Formula	Symmetry	System	Theory	Remark	Result	experiment
Nb3B2	P4/mbm	P substituting for B, 1 in 12	MACE-MPA-0 (machine-learned potential)	-	substitution energy -0.38 eV	-
tetragonal ThOS	No. 129	V_{O}^×, 24-atom supercell, elemental reference states	SevenNet-0 (machine-learned potential)	-	formation energy 5.71 eV	-
GaAl5N6	P31m	neutral N vacancy (site 3 of 3), 36-atom cell, from the pure elements	RPBE+D3	doubtful: it includes the strain energy of another functional's geometry	formation energy 5.06 eV	-
(001) monoclinic CuAu2 surface	No. 15	6.8 Å thin film	PET-MAD-S 1.6 (machine-learned potential)	-	surface energy 1.01 J/m2	-
(110) B3 BeS surface	-	5.2 Å thin film	GGA-PBEsol	-	ionization potential 6.49 eV	-
hexagonal BN	No. 187	atomically thin sheet, 4 monolayers	HSE	-	calculated smallest direct gap 5.809 eV	BN (hexagonal layered, P63/mmc): smallest direct gap = 6.36 eV (film, 300 K, photocurrent excitation spectroscopy)
monoclinic ScIn2AlO6	No. 8	In_{i}^×, 30-atom supercell, elemental reference states	GGA-PBEsol	doubtful: it includes the strain energy of another functional's geometry	formation energy 2.69 eV	-
monoclinic W3MoS8	No. 8	-	DFT-LDA	-	calculated smallest direct gap 1.574 eV	Mo0.25W0.75S2 (alloy, P63/mmc): band gap = 2.27 eV (1 layer, 300 K, scanning tunnelling spectroscopy)
VReS4	-	atomically thin sheet	GGA-PBEsol	-	ionization potential 5.72 eV	-
(010) monoclinic InAl2GaAs3Sb surface	No. 8	8.3 Å thin film	r²SCAN	-	surface energy 0.65 J/m2	-
(110) tetragonal InSn surface	No. 123	9.4 Å thin film	GGA-PBE	-	work function 4.06 eV	-
(10-10) trigonal In3Al3P3Sb2As surface	No. 157	12.6 Å thin film	r²SCAN	-	electron affinity 3.91 eV	-
(11-20) β-CuCl surface	-	3.8 Å thin film	GGA-PBE	-	surface energy 0.03 J/m2	-
(11-20) wurtzite ZnTe surface	-	8.7 Å thin film	SevenNet-l3i5 (machine-learned potential)	-	surface energy 0.19 J/m2	ZnTe (F-43m): surface energy = 0.56 J/m² ((110) face, fracture energy, fracture experiments)
(0001) hcp Ru surface	-	12.9 Å thin film	GGA-PBEsol	-	work function 5.29 eV	work function = 5.4 eV ((0001) face)
(0001) hexagonal K3P surface	No. 194	10.1 Å thin film	GGA-PBEsol	-	electron affinity 1.85 eV	-
rhombohedral AgCrSeTe	No. 160	-	PET-OMat-S (machine-learned potential)	-	volume 28.0 Å³/atom	-
(100) orthorhombic TiNiSi2 surface	No. 31	7.6 Å thin film	r2SCAN+rVV10	doubtful: it includes the strain energy of another functional's geometry	surface energy 1.70 J/m2	-
WGeSi	I4mm	(110) surface, 6.9 Å film	rev-vdW-DF2	doubtful: it includes the strain energy of another functional's geometry	surface energy 2.21 J/m2	-
orthorhombic Ga3AsN2	No. 36	Ga_{i}^×, 36-atom supercell, elemental reference states	GGA-PBEsol	-	formation energy 5.12 eV	-
Pb2Be2MgS5	C2/m	(100) surface, 12.9 Å film	HSE06@PBE	-	ionization potential 5.84 eV	-
(010) monoclinic Ba3Zn2As4 surface	No. 12	9.0 Å thin film	optB86b-vdW	-	electron affinity 3.14 eV	-
(11-20) rhombohedral CdZnSeTe surface	No. 160	4.3 Å thin film	GGA-PBEsol	-	electron affinity 3.48 eV	-
rhombohedral B13C2	No. 166	-	r²SCAN	-	lattice constant a 5.648 Å; lattice constant c 12.09 Å	a = 5.67, c = 12.19 Å (rhombohedral, hexagonal axes)